DFT results

InRuO4 (space group P2/c), neutral O vacancy by r²SCAN → net magnetic moment of the vacancy supercell relative to the pristine supercell 0.32 μB
LiV2O5 (space group Pmn21) by r²SCAN+U → mass density 3.32 g/cm³, formation energy ΔEcp relative to the most competing phases 52 meV/atom
YCuTe2 (space group P2/m) by HSE → valence-band Nv*K* at the HSE06 level 1.0, HSE06 hole effective mass along the lightest direction 0.21 m₀, HSE06 hole effective mass along the heaviest direction 0.44 m₀, minimum vertical separation between the two highest valence bands near the VBM (HSE06) 0.04 eV, assured HSE06 complexity factor for holes 1.0, assured hole density-of-states effective mass (HSE06) 0.31 m₀
wadsleyite (Mg2SiO4) (space group Imma) by r²SCAN, with the LDA for the positron → perfect-crystal positron annihilation lifetime 139 ps
hcp Y (space group P63/mmc), (20-21) surface by r²SCAN → work function φ 3.1 eV; vs experiment: Y (P63/mmc): work function 3.1 eV (photoelectric measurement)
Nb8MgY7O32 (space group P1) by r²SCANh → magnetization M 0.0 μB/atom
NaMnSe2O8 (space group C2/m) by r²SCAN → heat of formation -1.2 eV per atom
Mn3Ni2O8 (space group C2/m) by r²SCAN+U+rVV10 → magnetization M 0.4 μB/atom
Zn3BeTe4 (space group P-43m) by r²SCAN → heat of formation -0.5 eV per atom
ordered Ga0.5Al0.5N (space group Pna21) by G0W0 with spin-orbit coupling → computed band gap Eg 4.9 eV
Ga2MgSiN4 (space group I-42m) by r²SCAN → donor level depth EC − ED (hydrogenic model) 51.9 meV, donor Bohr radius 15.3 Å, static relative permittivity εr screening a point charge 9.0
K2Cu5Te5 (space group Cmcm) by r²SCAN → mean surface energy of the equilibrium morphology 0.25 J m⁻², Wulff area ratio A_{hkl}/A_total for the dominant form 42 %, equilibrium morphology flatness 1.22, elongation of the Wulff shape 1.19, Wulff crystal sphericity 0.87, formation energy at a particle size of 5 nm -0.382 eV per atom